Computed values

NaFeO2 [P41212], started as P212121 by SCAN (remark: not the ground state) → magnetic moment 1.25 μB/atom [experiment: NaFeO2 (R-3m): saturation moment per atom = 1.25 μB (in a saturating field, pulsed-field magnetization to 25 T)]
NbMoCo<sub>6</sub> [P-6m2] by DFT (PBEsol) (remark: doubtful) → magnetic moment 0.00 μB/atom
Eu2Mn9Ru3As7 [P-6] by PBE+U → magnetic moment 0.17 μB/atom
MnFe<sub>7</sub>B<sub>4</sub> [Cmm2], +2.4% biaxial strain in the (001) plane by DFT (PBE) → magnetic moment 1.09 μB/atom
Mg<sub>4</sub>VN<sub>4</sub> [P-43m], +1.2% biaxial strain in the (110) plane by optB88-vdW → magnetic moment 0.11 μB/atom
Heusler MnNi<sub>2</sub>Ge, -3% uniaxial strain along [001] by DFT (PBE) → magnetic moment 0.95 μB/atom
Ni<sub>3</sub>Pd [Fm-3m] by PW91 → magnetic moment 0.56 μB/atom [experiment: Ni0.75Pd0.25 (alloy, Fm-3m): saturation moment per atom = 0.59 μB]
Ag<sub>4</sub>CrSnO<sub>6</sub> [P6<sub>3</sub>22] by PBE+U → magnetic moment 0.17 μB/atom